DFT results

| compound | space group | observed | theory | calculated band gap [eV] |
|---|---|---|---|---|
| ordered FeGe0.5Si0.5 | P4/mmm, No. 123 | - | HSE06 | 0.00 |
| Pd2AgAu | R3m, No. 160 | - | HSE06 | 0.00 |
| AgAuI2Cl2 | C2/c, No. 15 | - | r²SCAN+rVV10 | 0.82 |
| BaAgMgF6 | C2/m | - | HSE06 | 3.02 |
| triclinic WO3 | - | band gap 2.6 eV (δ (triclinic), before transition to ε phase near -40 C) | HSE06 | 2.99 |
| CdIn2Se3S | P1, No. 1 | - | r²SCAN+rVV10 | 1.51 |
| Ni2RuZn | P4/mmm, No. 123 | - | HSE06 | 0.00 |
| Ba2CdTeO6 | R-3, No. 148 | Ba2CdTeO6 (I4/m): band gap 3.3 eV (powder, diffuse reflectance) | HSE06 | 2.92 |
| Li8Nb2O9 | P-1, No. 2 | - | HSE06 | 4.94 |
| Hf8Rh2O | C2/m, No. 12 | - | r2SCAN | 0.00 |
| TlFe2Cl6 | C2 | - | HSE06 | 1.80 |
| Sc2(TeO3)3 | P21/c | - | HSE06 | 4.70 |